We ran DFT-HSE06 on NbPt₃ [Pm-3m, #221] (under uniaxial strain of +1.5% in the [001] direction) and found that its theoretical band gap is 0.0 eV. We ran DFT-PBEsol on CdZn₄S₂Se₃ [R3m, #160] ((0001) plane strained biaxially by +2.4%) and found that its volume is 23 Å³/atom. When ScSnN [P-6m2, #187] (under an applied pressure of 10 GPa) is calculated with SCAN+rVV10, the theoretical band gap is 0.0 eV. When FeTi₂Si₂ [P4/mbm, #127] is calculated with DFT-PBEsol, the volume is 14 Å³/atom. We ran DFT-PBEsol on hexagonal barium fluoride (under an applied pressure of 8 GPa) and found that its hole mass (harmonic mean over directions) is 1.966 m_e and its median energy of the optical transitions is 12.85 eV. When C₃H₉ClSi [P2₁/m, #11] (strained +3.6% in shear between [001] and [010]) is calculated with rVV10 (remark: doubtful), the hole mass (harmonic mean over directions) is 1.948 m_e. We ran rSCAN on Sr₄TaSbN₂O₆ [Amm2, #38] (remark: doubtful: it includes the strain energy of another functional's geometry) and found that its energy of formation is -2.4 eV/atom. When Al₃PAs₂ [I-4m2, #119] is calculated with DFT-HSE06, the theoretical band gap is 2.1 eV. When AuCuBr₆ [P3, #143] is calculated with PBEsol+DMFT, the largest lasting moment of a d shell in the paramagnet is 0.010 μB and the largest instantaneous moment of a d shell is 0.250 μB. When HfZrZn4 [Immm] is calculated with DFT-r2SCAN, the lattice constant a is 4.272 Å, the lattice constant b is 6.352 Å, the lattice constant c is 7.401 Å, the density is 8.785 g/cm³ and the mean distance to the nearest neighbour is 2.614 Å. When Ba₂LaTaO₆ [R-3, #148] (under uniaxial strain of -0.75% in the [1-100] direction) is calculated with DFT-HSE06 (remark: doubtful), the mean electron mass is 0.72 m_e. When Ni8CuRhAl10 [I4/mmm] (+1.5% biaxial strain in the (001) plane) is calculated with DFT-r2SCAN, the density of states within about 0.4 eV of the Fermi level is 0.409 states/eV per atom, the energy relative to the unstrained cell is 3.269 meV/atom and the mean in-plane stress, positive in tension is 2.614 GPa. We ran DFT-PBEsol on MgLa₂CrO₆ [R-3, #148] ((0001) plane strained biaxially by +0.8%) and found that its volume is 12 Å³/atom. When SrTa₂Sb₂O₁₁ [Cm, #8] is calculated with RS-DDH, the theoretical smallest direct gap is 4.448 eV. We ran GW (G₀W₀@r2SCAN) on Al₂S₃ (aluminum sulfide) [I4₁md, #109] (same cell size and shape as Al₂Se₃) and found that its theoretical smallest direct gap is 5.037 eV. Experimentally, unstrained Al2S3 (α, P61) has a band gap of 4.1 eV (300 K). When Nb₄Ru₂Mo₃ [P-3m1, #164] is calculated with PET-OMat-S (machine-learned potential), the energy of formation is -0.1 eV/atom. When cubic triuranium silicide is calculated with MS-PBEl, the density of states within about 0.2 eV of the Fermi level is 1.865 states/eV per atom, the mean Fermi velocity is 1.880 10⁵ m/s and the energy relative to the Fmmm structure is 32.60 meV/atom. We ran DFT-r2SCAN on ZnCdSn₂O₆ [R3, #146] and found that its volume is 12 Å³/atom. When Pt₂Cu₃Ag₂ [R3m, #160] is calculated with SOGGA11 (remark: doubtful: it includes the strain energy of another functional's geometry), the energy of formation is 0.0 eV/atom. When Ba₂NiCu₃Si₂ [P3m1, #156] is calculated with DFT-HSE06, the elastic constant C33 is 111.1 GPa, the elastic constant C44 is 10.74 GPa and the Poisson's ratio (Hill average) is 0.308. When La₃Mg₄Y [P4/mmm, #123] is calculated with rMS-RPBEl, the theoretical band gap is 0.0 eV. We ran DFT-HSE06 on CrN (chromium nitride) [I4/mmm, #139] ((110) plane strained biaxially by -1%) and found that its net moment is 0.0 μB/atom. When Ga₃AlN₂As₂ [Pm, #6] ((001) plane strained biaxially by +1%) is calculated with DFT-HSE06, the density of states within about 0.2 eV of the Fermi level is 0.009 states/eV per atom. When NpAsTe [P4/nmm, #129] (under uniaxial strain of +1% in the [001] direction) is calculated with CHGNet 0.3.0 (machine-learned potential), the volume is 25 Å³/atom. When Ti₃NiS₆ [R-3, #148] (uniaxial [1-100] strain of +3%, laterally clamped) is calculated with GFN1-xTB (tight binding) (remark: doubtful: it relaxed to a cell whose proportions differ from the given one's by over 8%), the theoretical band gap is 0.0 eV. As measured, unstrained Ni0.3333TiS2 (alloy) has a band gap of 0 eV (a metal, no gap). When ZnNi₅ [Cmmm, #65] (same cell size and shape as MgNi₅) is calculated with DFT-PBEsol, the net moment is 0.3 μB/atom. When Ba₄Hf₃O₁₀ [I4/mmm, #139] is calculated with DFT-PBEsol, the shear modulus (Hill average) is 81.33 GPa, the Young's modulus (Hill average) is 205.9 GPa, the elastic constant C11 is 305.0 GPa, the elastic constant C12 is 72.53 GPa and the elastic constant C13 is 76.15 GPa. We ran DFT-PBEsol on Nd₂FeCoO₆ [P4/mmm, #123] (under an applied pressure of 5 GPa) (remark: doubtful: the cells may be in different spin or electronic states, so their differences needn't come from the stated change) and found that its density of states within about 0.2 eV of the Fermi level is 1.996 states/eV per atom and its spin polarisation near the Fermi level is 57.75 %. We ran DFT-r2SCAN on W (tungsten) [Pm-3n, #223] (under uniaxial strain of +2% in the [111] direction) and found that its volume is 16 Å³/atom. Experimentally, unstrained W (Pm-3n) has a volume of 16.42 Å³/atom (diffraction). When TaVZr2Se8 [P-1] is calculated with rVV10, the density of states within about 0.4 eV of the Fermi level is 0.455 states/eV per atom, the spin polarisation near the Fermi level is 50.53 % and the largest spin moment on one atom is 1.614 μB. We ran DFT-PBEsol on LaNiO₆Br [P312, #149] (remark: not the ground state) and found that its theoretical smallest direct gap is 0.515 eV. We ran DFT-HSE06 on an atomically thin sheet of WS₂ (tungsten disulfide) (+1% equibiaxial in-plane strain) and found that its theoretical band gap is 2.0 eV.